First-principles data

Within HSE06 hybrid DFT, PdCaF₆ (Fm3̄m, cubic) is found to have a volume of 18 Å³ per atom. Experimentally, PdCaF6 (R-3) has a volume of 14.18 Å³/atom (diffraction). Within r2SCAN meta-GGA, Pb3Sn2Se2Te3 (Imm2) is found to have a volume of 32 Å³ per atom. Within r²SCAN+SOC, Ga₂Mg₆N (Fm3̄m, cubic) is found to have a volume of 18 Å³ per atom. GaAl2P3 (I-4m2) (at 1 GPa) was studied in PET-OMat-S (machine-learned potential), where its volume equals 21 Å³ per atom. Within HSE06 hybrid DFT, GaAuSe₂ (I4̄2d, tetragonal) is found to have a volume of 25 Å³ per atom. TaGaO₄ (Cmmm, orthorhombic) (+2% uniaxial strain along [010]) was studied in HSE06 hybrid DFT, where its volume equals 11 Å³ per atom. Within AM05, ordered AlP₀.₈Sb₀.₂ (I4̄m2, tetragonal) is found to have a volume of 22 Å³ per atom. Within DFT (PBEsol), SnHfO₄ (Cmmm, orthorhombic) is found to have a volume of 12 Å³ per atom. Within r2SCAN meta-GGA, LuRb₃Br₅Cl (P1, triclinic) is found to have a volume of 39 Å³ per atom. Rh2PtCuAl4 (R-3m) was studied in PET-OMat-S (machine-learned potential), where its volume equals 14 Å³ per atom. Hg₂GeO₄ (Fddd, orthorhombic) was studied in r²SCAN+D3(BJ), where its volume equals 14 Å³ per atom. Experiment gives it a volume of 14.35 Å³/atom (diffraction). Ba2Sc2O5 (P4/mmm) (at 3 GPa) was studied in r2SCAN meta-GGA, where its volume equals 15 Å³ per atom.